HfMoPb<sub>2</sub>S<sub>4</sub> (P-6m2, hexagonal), +4.5% strain along the [1-100] axis, no transverse cell relaxation | optB88-vdW | calculated band gap 0.0 eV
alpha-cristobalite SiO2 (P43212) | PBEsol | calculated band gap 5.5 eV [observed: SiO2 (quartz, P3121): band gap 9.0 eV (approximate)]
ordered TaW<sub>0.5</sub>Mo<sub>0.5</sub>Se<sub>4</sub> (P3m1, trigonal) | r2SCAN+rVV10 | calculated band gap 0.0 eV
ordered SnS<sub>0.5</sub>Se<sub>0.5</sub> (Pmn2<sub>1</sub>, orthorhombic), under 4 GPa pressure | r2SCANh | calculated band gap 1.1 eV
AlB2-type yttrium diboride | r²SCAN | calculated band gap 0.0 eV [observed: band gap 0 eV (metallic, no gap)]
NaLiAs2Se4 (Cm) | HSE06 | calculated band gap 0.9 eV
GaBNP (P-6m2, hexagonal) | r2SCAN+D3(BJ) | calculated band gap 1.0 eV
ordered AgCl<sub>0.5</sub>Br<sub>0.5</sub> (R-3m, rhombohedral) | HSE06@PBE | calculated band gap 2.0 eV
NaFeO2 (R-3m), spins alternating (10-11) planes | LDA | calculated band gap 0.0 eV
K<sub>4</sub>AgCl<sub>5</sub> (Immm, orthorhombic) | PW91 | calculated band gap 3.0 eV
Hf3ZrO8 (P-1) | HSE06 | calculated band gap 6.1 eV
rhombohedral CsGeCl3 (R3m) | GW (G₀W₀@LDA) | calculated band gap 3.7 eV
ordered AlP<sub>0.5</sub>As<sub>0.5</sub> (R3m, rhombohedral), (0001) in-plane biaxial strain of -1% | HSE06@PBE | calculated band gap 2.0 eV
PtS2 (P-3m1), +2% biaxial strain in the (0001) plane, other dimensions held | HSE06 | calculated band gap 0.5 eV [observed: unstrained PtS2 (P-3m1): band gap 0.95 eV]
ordered SnSe<sub>0.5</sub>S<sub>1.5</sub>, ultrathin sheet | HSE06@PBE | calculated band gap 1.9 eV
InB<sub>2</sub>N<sub>2</sub>P (P3m1, trigonal) | rev-vdW-DF2 | calculated band gap 0.0 eV
ordered Sn<sub>0.25</sub>Ge<sub>0.5</sub>Si<sub>0.25</sub>O<sub>2</sub> (C2/m, monoclinic), (001) in-plane biaxial strain of -0.5% | HSE06@PBE | calculated band gap 3.9 eV
ordered Mo<sub>0.5</sub>W<sub>0.5</sub>SSe (P-6m2, hexagonal) | LDA | calculated band gap 0.6 eV [observed: Mo0.5W0.5SSe (alloy, P63/mmc): optical gap 1.74 eV (nanostructure, UV-Vis absorbance)]
ordered Sb<sub>2</sub>Se<sub>1.5</sub>Te<sub>1.5</sub> (P-1, triclinic), +2% biaxial strain in (001), no Poisson relaxation | HSEsol | calculated band gap 0.2 eV [observed: unstrained Sb2Se1.5Te1.5 (alloy): optical gap 0.09 eV (optical properties)]
CaH<sub>2</sub>O<sub>2</sub>, ultrathin sheet, ε<sub>biax</sub> = +1.5% in plane | HSE06@PBE | calculated band gap 5.4 eV
KBa<sub>4</sub>Bi<sub>3</sub>O (I4/mcm, tetragonal), same cell size and shape as KBa<sub>4</sub>Sb<sub>3</sub>O | HSEsol | calculated band gap 1.3 eV
ordered In<sub>0.75</sub>Al<sub>0.25</sub>N (Pm, monoclinic), +1.5% biaxial strain in (100), no Poisson relaxation | PBEsol | calculated band gap 0.3 eV
ordered Sn<sub>0.25</sub>Si<sub>0.75</sub>O<sub>2</sub> (C2/m, monoclinic), (100) in-plane biaxial strain of -0.5% | r²SCAN | calculated band gap 4.4 eV
wurtzite Si<sub>0.5</sub>Ge<sub>0.5</sub> (P6<sub>3</sub>mc, hexagonal), +1.2% uniaxial strain parallel to [11-20] | GW (G₀W₀@LDA) | calculated band gap 0.6 eV [observed: Si0.5Ge0.5 (alloy, amorphous): optical gap 1.45 eV (film, hydrogenated a-Si,Ge:H, about 50 at.% Ge, glow discharge, Tauc plot)]